Simulation summary

Calculations on the (100) surface of Pt2Al [Pnma] (10.8 Å film) with HSE06 yield a density of states within about 0.2 eV of the Fermi energy of 0.269 states/eV per atom.

With r2SCAN, we obtain for an Ag-for-Ca substitution in CaTiSb2 [No. 160] (1 in every 7 substituted) a ΔE_sub of 2.57 eV.

With HISS, we obtain for the FeCoNi (001) surface [No. 62] (film 7.4 angstroms in thickness) a computed electronic band gap of 0.00 eV.

With PBEsol+DMFT, we obtain for the Ru2CuAl3 (110) surface [No. 123] (film 8.6 angstroms in thickness) a computed electronic band gap of 0.00 eV.

With MACE-MPA-0 (machine-learned potential), we obtain for Sr4Ir2CdIn3 [No. 8] an average volume per atom of 29.4 Å³ per atom.

With HSE06, we obtain for CuInSSe [No. 24] a computed largest energy gap near the Fermi level of 1.059 eV and a computed E_LUMO − E_HOMO of 1.059 eV. Experimentally, CuInSSe (alloy, I-42d) has a band gap of 1.2 eV.

Calculations on a Hg-for-In substitution in Pd3In [No. 59] (1 in every 8 substituted) with WC (remark: doubtful: it includes the strain energy of another functional's geometry) yield a ΔE_sub of 0.60 eV.

With HSE06, we obtain for Hf4ScNb11C16 [No. 71] a density of states within about 0.4 eV of the Fermi energy of 0.254 states/eV per atom.

Calculations on the MnCo4Al5 (110) surface [No. 123] (film 8.0 angstroms in thickness) with HISS yield a magnetic moment of 0.87 Bohr magnetons per atom.

With PBEsol, we obtain for V substituting for Y in YB6 [Pm-3m] (1 in 8) a lattice parameter a of 4.082 angstrom, a ⟨dNN⟩ (dopant site, 24-fold coordination) of 3.063 angstrom and a relative change in volume per atom of 0.484 %.

With PBEsol, we obtain for the Mn3Ru2CoAs3 (010) surface [No. 38] (film 22.0 angstroms in thickness) a computed electronic band gap of 0.00 eV.

With rVV10, we obtain for MoRu6Co3 [No. 156] a density of states within about 0.4 eV of the Fermi energy of 1.052 states/eV per atom, a degree of spin polarisation around EF of -7.68 % and a maximum local spin moment of 1.347 μ_B.

With HSE06, we obtain for a neutral missing Ca atom in CaIrPtSi2 [No. 129] (30-atom supercell) a density of states within about 0.4 eV of the Fermi energy of 0.311 states/eV per atom.

Calculations on Mn2PtPd [No. 47] with MS1 (remark: not the ground state) yield a magnetic moment of 2.24 Bohr magnetons per atom.

Calculations on a thin (110)-oriented layer of PdNi4 (approximately 9 Å thick, {100} in cubic notation) with r2SCAN yield a work function Φ of 4.88 eV.

With PET-OMat-S (machine-learned potential), we obtain for GeSi5 [No. 13] an average volume per atom of 20.9 Å³ per atom.